Simulation summary

When ordered Sr<sub>0.5</sub>Ca<sub>0.5</sub>N<sub>2</sub> (space group C2, No. 5) (at 4 GPa) is calculated with DFT (r2SCAN), the volume per atom is 13 Å³ per atom.
When Ga<sub>2</sub>Al<sub>2</sub>PAs<sub>3</sub> (space group F-43m, No. 216) is calculated with PET-OMAD-S (machine-learned potential), the B<sub>0</sub> is 69 GPa.
We ran DFT (r2SCAN) on Zn<sub>3</sub>Mg<sub>2</sub>Se<sub>3</sub>Te<sub>2</sub> (space group R3m, No. 160) and found that its volume per atom is 27 Å³ per atom.
When TiSi (space group P4/mmm, No. 123) (on the lattice of TiAl) is calculated with rev-vdW-DF2, the theoretical bandgap energy is 0.0 eV. In experiments on unstrained TiSi (Pnma), the band gap is 0 eV (metallic, no gap).
When CePdSi (space group P63/mmc) is calculated with DFT (r2SCAN), the volume per atom is 21 Å³ per atom.
When Ir<sub>2</sub>PtCo<sub>2</sub>Mn<sub>3</sub> (space group Fmm2, No. 42) is calculated with DFT (PBEsol) (remark: not the ground state), the ρ is 14.55 g/cm^3, the average nearest-neighbor distance ⟨d<sub>NN</sub>⟩ is 2.517 angstrom, the cell length a is 7.303 angstrom, the lattice parameter b is 7.431 angstrom, the c-axis length is 7.253 angstrom and the Ir-site bond length averaged over the 12 nearest neighbours is 2.592 angstrom.
We ran DFT (r2SCAN) on AuPt<sub>4</sub>Mn<sub>5</sub> (space group P4/mmm, No. 123) (spins alternating (100) planes) and found that its volume per atom is 15 Å³ per atom.
We ran non-SCC DFTB+LJ (tight binding) on C<sub>8</sub>H<sub>10</sub>N<sub>2</sub> (space group P2<sub>1</sub>/c, No. 14) (at 6 GPa) (remark: doubtful) and found that its electron effective mass m* is 5.80 m₀.
When anti-ThCr2Si2-type BiGd<sub>2</sub>O<sub>2</sub> (+2% biaxial strain in the (001) plane) is calculated with LDA (VWN), the net magnetization is 2.8 μ_B/atom.
We ran DFT (r2SCAN) on AlCu<sub>2</sub>Sr<sub>2</sub> (space group R-3m, No. 166) (+2.4% biaxial strain in the (0001) plane) and found that its lattice strain Δd/d<sub>0</sub> of the (0001) planes is -0.062 %.
When InScY<sub>2</sub>Na<sub>4</sub>Te<sub>8</sub> (space group C2/m, No. 12) is calculated with DFT (r2SCAN), the Te-site bond length averaged over the 6 nearest neighbours is 3.140 angstrom.
We ran DFT (r2SCAN) on PuIn3 (space group P4/mmm) (remark: not the ground state) and found that its ΔH<sub>f</sub> is -0.4 eV atom⁻¹.
When ScGaSi2 (space group P-3m1) is calculated with SevenNet-l3i5 (machine-learned potential), the ΔH<sub>f</sub> is -0.3 eV atom⁻¹.
We ran DFT (r2SCAN) on ZrSrO<sub>3</sub> (space group R-3, No. 148) and found that its volume per atom is 15 Å³ per atom. In experiments on ZrSrO3 (Pnma), the volume is 13.79 Å³/atom (diffraction).
We ran PET-OMat-S (machine-learned potential) on Au<sub>5</sub>PtCoFe (space group Pmm2, No. 25) and found that its B<sub>0</sub> is 148 GPa.
When FeNi9Zn2 (space group P4/mmm) (at 7.5 GPa) is calculated with DFT (PBEsol), the volume per atom is 10 Å³ per atom.
We ran DFT (r2SCAN) on MoHf<sub>2</sub>Ge<sub>2</sub> (space group P4/mbm, No. 127) and found that its DOS within ~0.2 eV of E<sub>F</sub> is 0.269 states/eV per atom.
When Ga<sub>2</sub>Cu<sub>2</sub>Ca<sub>2</sub>Ba (space group R-3m, No. 166) is calculated with DFT (r2SCAN) (remark: doubtful: two programs disagree under PBEsol), the c-axis length is 33.73 angstrom.
When trirutile-type Ta<sub>2</sub>NiO<sub>6</sub> is calculated with EV93, the largest on-site spin moment is 1.614 μ_B. In experiments on it, the ordered moment is 1.93 μB (tri-rutile, for Ni, 2 K, neutron powder diffraction).
When AlNiCo<sub>2</sub> (space group Fm-3m, No. 225) (-1.6% uniaxial strain along [111]) is calculated with SCAN (remark: doubtful), the volume per atom is 11 Å³ per atom.
We ran vdW-DF2 on B<sub>2</sub>Al<sub>5</sub>As<sub>4</sub>Sb<sub>3</sub> (space group R3m, No. 160) (remark: doubtful: it includes the strain energy of another functional's geometry) and found that its ΔH<sub>f</sub> is -0.1 eV atom⁻¹.
When Au<sub>2</sub>Ge (space group Fm-3m, No. 225) is calculated with BLYP, the B<sub>0</sub> is 59 GPa.
When Sr2PdPt5Al4 (space group Cmmm) is calculated with vdW-DF-cx, the ΔH<sub>f</sub> is -1.0 eV atom⁻¹.
When CuNd2O4 (space group I4/mmm, tetragonal) is calculated with PBEsol+DMFT, the maximum long-time d-shell magnetic moment in the paramagnetic phase is 0.199 μ_B, the max. d-shell μ<sub>inst</sub> is 0.770 μ_B and the quasiparticle mass renormalization is 1.758.